Q: What does DFT (r2SCAN) give for cubic MgO in Fm-3m, No. 225 (under 3 GPa)?
A: The T_m is 3442 K.
Experimentally, MgO (cubic, Fm-3m) at ambient pressure has a melting point of 2852 °C.

Task: estimate the DFT (r2SCAN) result for B1 RbBr.
Answer: T_m 865.4 K
Experimentally, it has a melting point of 955.15 K.

Q: What does DFT (r2SCAN) give for cubic Ca2Si?
A: The T_m is 1461 K.

Task: estimate the DFT (r2SCAN) result for B1 CsBr.
Answer: T_m 787.9 K
Experimentally, CsBr (simple cubic, Pm-3m) has a melting point of 636 °C.

Task: estimate the DFT (r2SCAN) result for rhombohedral TlBiS2 in R-3m, No. 166 (under 0.5 GPa).
Answer: T_m 1111 K
As measured, TlBiS2 (R-3m) at ambient pressure has a melting point of 740 °C, or 1013 K.

Q: What does DFT (r2SCAN) give for rock-salt SrS in Fm-3m, No. 225?
A: The T_m is 2638 K.
Measurements on it find a melting point of 2590 K.

Q: What does DFT (r2SCAN) give for NaCl-type CaTe?
A: The T_m is 2207 K.

Q: What does DFT (r2SCAN) give for antifluorite Mg2Sn in Fm-3m (at 2 GPa)?
A: The T_m is 1100 K.
In experiments on Mg2Sn (Fm-3m) at ambient pressure, the melting point is 1044.6 K.

Task: estimate the DFT (PBEsol) result for rock-salt PbSe.
Answer: T_m 1274 K
When PbSe (Fm-3m) is measured, the melting point is 1065 °C (maximum melting point).

Q: What does DFT (r2SCAN) give for villiaumite (NaF)?
A: The T_m is 1283 K.
Measurements on it find a melting point of 996 °C (villiaumite).

Q: What does DFT (r2SCAN) give for halite (NaCl)?
A: The T_m is 1042 K.
In experiments on it, the melting point is 1074 K (NaCl type).

Q: What does DFT (r2SCAN) give for B1 KI?
A: The T_m is 847.9 K.
As measured, KI (Fm-3m) has a melting point of 954.15 K.

Task: estimate the DFT (r2SCAN) result for chalcopyrite CdSnP2 in I-42d.
Answer: T_m 965.7 K
In experiments on it, the melting point is 840 K (chalcopyrite).

Task: estimate the DFT (r2SCAN) result for matlockite (PbFCl) in P4/nmm, No. 129.
Answer: T_m 820.5 K
Experiment gives it a melting point of 874 K (PbFCl type).

Q: What does DFT (r2SCAN) give for galena (PbS) (under 6 GPa)?
A: The T_m is 1749 K.
In the lab, PbS (Fm-3m) at ambient pressure shows a melting point of 1382 K.

Task: estimate the DFT (r2SCAN) result for chalcopyrite LiInTe2 in I-42d, No. 122.
Answer: T_m 980.4 K
Experimentally, it has a melting point of 935 K (tetragonal).